Q: What does BEEF-vdW give for WMnFeAl (F-43m) ((001)-plane biaxial strain: -1%)?
A: The mean atomic volume is 12.5 A^3/atom.

Q: What does r2SCAN+D3(BJ) give for LaTi2Si2N (I4/mmm)?
A: The mean atomic volume is 17.3 A^3/atom.

Task: estimate the r2SCAN+D3(BJ) result for HfTaNb7 (Cm).
Answer: mean atomic volume 18.1 A^3/atom

Q: What does DFT-PBEsol give for MgAu2SiSSe3 (Cm)?
A: The mean atomic volume is 23.1 A^3/atom.

Task: estimate the DFT (LDA) result for tungsten digermanide (I4/mmm) ((001)-plane biaxial strain: +2%).
Answer: mean atomic volume 15.1 A^3/atom

Task: estimate the mBEEF result for CsAgZnTe2 (I-4m2).
Answer: mean atomic volume 33.0 A^3/atom

Q: What does DFT (LDA) give for Ge2N2O (Cmc21) (uniaxially strained by -2% along [010])?
A: The mean atomic volume is 13.4 A^3/atom.
Experiment gives unstrained Ge2N2O (Cmc21) a volume of 13.68 Å³/atom (diffraction).

Task: estimate the DFT-PBEsol result for SnCd3Te4 (I-42m).
Answer: mean atomic volume 36.8 A^3/atom

Q: What does DFT-PBEsol give for CrCu5 (P4/mmm) (remark: not the ground state; doubtful)?
A: The mean atomic volume is 11.3 A^3/atom.

Q: What does PET-OMAD-S (machine-learned potential) give for ordered W0.25Mo0.75C (P-6m2)?
A: The mean atomic volume is 10.2 A^3/atom.

Q: What does DFT-r2SCAN give for La6Pb3O2 (I4/mmm)?
A: The mean atomic volume is 29.7 A^3/atom.

Q: What does DFT-r2SCAN give for Cd2LaS3 (P-3m1)?
A: The mean atomic volume is 22.4 A^3/atom.

Task: estimate the DFT-PBEsol result for LuMoO4Br (P-1) (uniaxially strained by +0.8% along [001]).
Answer: mean atomic volume 17.0 A^3/atom

Task: estimate the DFT (LDA) result for AgBrCl (P21/m) (remark: doubtful: it relaxed to a cell whose proportions differ from the given one's by over 8%).
Answer: mean atomic volume 22.3 A^3/atom

Q: What does DFT-r2SCAN give for InGaPSb (R3m)?
A: The mean atomic volume is 27.3 A^3/atom.

Q: What does DFT-r2SCAN give for ZrZnCuIn (F-43m)?
A: The mean atomic volume is 17.1 A^3/atom.